Calculated properties

Within GGA-PBE, tetragonal La2CoO4 in I4/mmm (no spin) is found to have a volume of 13.2 Å³/atom. In the lab, La2CoO4 (Cmce) shows a volume of 13.50 Å³/atom (diffraction).